GW (G0W0 from HSE06) predicts that trigonal SnTlYI6 (space group P312) (at the lattice parameters of YTlGeI6) has a calculated smallest direct gap of 4.181 eV.

r²SCAN gives ilmenite-type SnCaO3 (uniaxial strain ∥ [11-20]: -3%, transverse dimensions constant) (remark: without LO-TO splitting) a top optical phonon of 648 cm-1.

When MgSe (Fm-3m) is measured, the formation enthalpy is -272 kJ/mol (NaCl type (B1), 298 K). RPA@r²SCAN predicts that rock-salt MgSe (space group Fm-3m) has an energy of formation of -1.5 eV/atom.

WC predicts that monoclinic NiPt3Fe2 (space group C2/m) (remark: doubtful: it includes the strain energy of another functional's geometry) has an energy of formation of -0.2 eV/atom.

BEEF-vdW gives hexagonal SnRu (space group P6_3/mmc) a lowest optical phonon at the zone centre (negative if imaginary) of 111.2 cm⁻¹.

LDA gives cubic Ag3PS4 (space group P-43m) (+1.5% (111) biaxial strain) (remark: without LO-TO splitting) a top optical phonon of 459 cm-1.

rev-vdW-DF2 gives tetragonal MgC2 (space group P4_2/mnm) (remark: without LO-TO splitting) a top optical phonon of 1924 cm-1.

PET-OMat-S (machine-learned potential) gives V2Al2Zn (space group P-1) a volume of 15 Å³/atom.

LDA gives Ag4Al (space group C2/m) an energy of formation of -0.1 eV/atom.

DD-RSH-CAM+SOC gives NaLi3Cl2I2 (space group C2) a calculated smallest direct gap of 6.708 eV.

PET-MAD-S 1.6 (machine-learned potential) gives tetragonal Ga4Re3MnSi4 (space group I4mm) (-1.5% axial strain in the [110] direction) a volume of 13 Å³/atom.

PET-OMat-S (machine-learned potential) gives Li2ScTlS2Se2 (space group P1) a bulk modulus of 31 GPa.

PBEsol predicts that BaMgS2O8 (space group P-3m1) has a mean electron mass of 0.53 m_e.

PBEsol gives rhombohedral VTi2WC4 (space group R3m) a bulk modulus of 310 GPa.

PBEsol gives orthorhombic Cd3Pt (space group Pmmm) (at the lattice parameters of PtAu3) an electron-phonon coupling constant λ of 0.205 and an electrons' mean free path at 300 K of 25.43 nm.

SevenNet-l3i5 (machine-learned potential) gives Rb2NaAlF6 (space group P-3m1) an elastic constant C44 of 3.24 GPa, a Poisson's ratio (Hill average) of 0.264, a longitudinal speed of sound in a polycrystal of 2.951 km/s, a transverse speed of sound in a polycrystal of 1.672 km/s and an elastic Debye temperature of 210.2 K.

HSE06 predicts that tetragonal AlLa2SrO (space group P4/mmm) has a bulk modulus of 62 GPa.

MS0 gives orthorhombic ordered Sr0.5Ca0.5RhSn (space group Imma) a density of states within about 0.4 eV of the Fermi level of 0.636 states/eV per atom.

OFR2 gives TiNbRu2 (space group P4/mmm) (+3.6% shear strain between [100] and [001]) a density of states within about 0.2 eV of the Fermi level of 1.015 states/eV per atom, a mean Fermi velocity of 3.175 10⁵ m/s, an energy relative to the unstrained cell of 5.374 meV/atom and a shear stress of 3.149 GPa.

SOGGA predicts that CdHg3Te2Se2 (space group C2) has a volume of 31 Å³/atom.

When In0.6Al0.4P (alloy, P63mc) is measured, the band gap is 2.23 eV (nanostructure, 300 K, photoluminescence). DD-r²SCANH gives rhombohedral ordered In0.6Al0.4P (space group R3m) a calculated smallest direct gap of 2.262 eV.

PBEsol gives BaAu2ZnIn (space group F222) a volume of 24 Å³/atom.

PBEsol predicts that monoclinic In2Sc2YN5 (space group C2/m) has a bulk modulus of 185 GPa.

r²SCAN gives tetragonal CdNaPO4 (space group I-4) a static permittivity of 6.

r²SCAN gives orthorhombic Al2Ga2N3Sb (space group Cmm2) (remark: without LO-TO splitting) a top optical phonon of 547 cm-1.

r²SCAN predicts that cubic ZnW2O4 (space group Fd-3m) (-2.25% (111) biaxial strain) has a density of states within about 0.4 eV of the Fermi level of 0.410 states/eV per atom, an energy relative to the unstrained cell of 2.225 meV/atom and a mean in-plane stress, positive in tension of -1.145 GPa.

optB86b-vdW gives tetragonal MgPtLa2N (space group P4/mmm) a volume of 21 Å³/atom.

PBEsol gives orthorhombic ordered Zr0.5Ti1.5N (space group Imma) a density of states within about 0.4 eV of the Fermi level of 0.533 states/eV per atom, a shear modulus (Hill average) of 114.3 GPa, a Young's modulus (Hill average) of 289.4 GPa, a Poisson's ratio (Hill average) of 0.266, a longitudinal speed of sound in a polycrystal of 7.999 km/s and a transverse speed of sound in a polycrystal of 4.514 km/s.

r²SCAN predicts that rhombohedral CdPb4STe4 (space group R3m) has a volume of 32 Å³/atom.

rSCAN predicts that HfZr3Ga4Sb4 (space group I4mm) has a density of states within about 0.4 eV of the Fermi level of 0.606 states/eV per atom.

LDA gives tetragonal PtPd2V (space group P4/mmm) (-2.4% (100) biaxial strain) a volume of 14 Å³/atom.

r²SCAN gives tetragonal Cd2MgS2Se (space group I-4m2) (+2.4% (001) biaxial strain) a lattice constant a of 4.278 Å, a lattice constant c of 16.88 Å, a density of 4.218 g/cm³, a mean distance to the nearest neighbour of 2.533 Å, a shortest distance from Mg to its first shell of neighbours of 2.472 Å and a longest distance from Mg to its first shell of neighbours of 2.472 Å.